r²SCAN run on Ba₈W₃Re₂O₂₄ [R3̄m, #166] finished: formation energy = -2.7 eV per atom
r²SCAN run on YAl₃ [P6₃/mmc, #194] finished: volume = 19 Å³ per atom
r²SCAN run on RhSbTe [Pnma], (101) surface finished: work function = 4.8 eV
r²SCAN run on CaHfAs2 [R-3m] finished: density = 6.72 g/cm³, energy above competing phases = -138 meV/atom, cohesive energy = 4.90 eV/atom, states at Fermi level = 0.11 per eV per atom
HSE06 run on Lu₂UHfO₈ [I4̄m2, #119] finished: net magnetic moment = 0.0 μB per atom
r²SCAN+rVV10, against HSE06's band edges run on T2-MgAl₂C₂, B_C defect finished: defect's donor level, below the conduction-band bottom = 2.15 eV, dopant acceptor level above the valence-band top = 0.65 eV, defect's deepest level, from the nearer band edge = 0.65 eV
r²SCAN run on Zn7Ga2Ge3O16 [P2] finished: bulk modulus = 189 GPa
r²SCAN run on Zr₃As₂ [Pnma, #62] finished: net magnetic moment = 0.0 μB per atom
HSE06 run on K4NaCuO3 [Immm] finished: theoretical least direct gap = 2.95 eV
r²SCAN+rVV10 run on KZr₂Se₃S [Cmcm, #63] finished: volume = 29 Å³ per atom
r²SCAN+rVV10 run on MoTeS [Pnnm] finished: density = 6.51 g/cm³, energy above competing phases = 9 meV/atom, cohesive energy = 4.50 eV/atom
r²SCAN run on TaCd₆Al₂ [I4/mmm, #139] finished: net magnetic moment = 0.0 μB per atom
r²SCAN run on La₂Mn₂Ni₁₅ [R3̄m, #166], (101̄1)-oriented surface finished: surface energy = 1.7 J/m²
r²SCAN run on Ba₃Cu₂O₅ [Immm, #71] finished: volume = 16 Å³ per atom
r²SCAN run on Nb₉O₂₁(PO₄) [C2, #5] finished: shear modulus = 77 GPa, Young's modulus = 200 GPa
TASK run on NdB₃C₃ [Pm3̄n, #223] (remark: 4f levels left out) finished: theoretical excess of the least direct gap over the band gap in TASK = 1.28 eV
a learned potential, on slabs that it relaxed and DFT didn't run on Y₈C₃ [R3̄m, #166] finished: mean surface energy of the equilibrium shape, from slabs that a learned potential relaxed and DFT didn't = 1.15 J/m², share of the equilibrium shape on its main form of face, from slabs that a learned potential relaxed and DFT didn't = 57 %, flatness of the equilibrium shape, from slabs that a learned potential relaxed and DFT didn't = 1.24, elongation of the equilibrium shape, from slabs that a learned potential relaxed and DFT didn't = 1, sphericity of the equilibrium shape, from slabs that a learned potential relaxed and DFT didn't = 0.91
HSE06 run on ZrSn₂ [Cmcm, #63] finished: volume = 23 Å³ per atom
r²SCAN+rVV10 run on NbNi2Te3 [P21/m] finished: volume = 23 Å³ per atom
r²SCAN+rVV10 run on CuMgBeInTe₄ [Pc, #7] finished: shear modulus = 22 GPa, Young's modulus = 57 GPa
r²SCAN run on CrV3O9 [P63/mmc] finished: density = 2.32 g/cm³, energy above competing phases = 28 meV/atom, cohesive energy = 5.79 eV/atom
r²SCAN+D4 run on WTe2S2O15 [P-1] finished: net magnetic moment = 0.0 μB per atom
r²SCAN run on Cu2V2O7 [Fdd2] finished: volume = 13 Å³ per atom [experimental value: volume 12.71 Å³/atom (diffraction)]
PBEsol run on Ce₆BeO₁₂ [R3̄, #148] finished: largest atomic moment = 0.31 μB, magnetisation = 0.09 T, size of the spin polarisation at Fermi level = 100 %, lead of parallel spins over the best other order = 9 meV per magnetic atom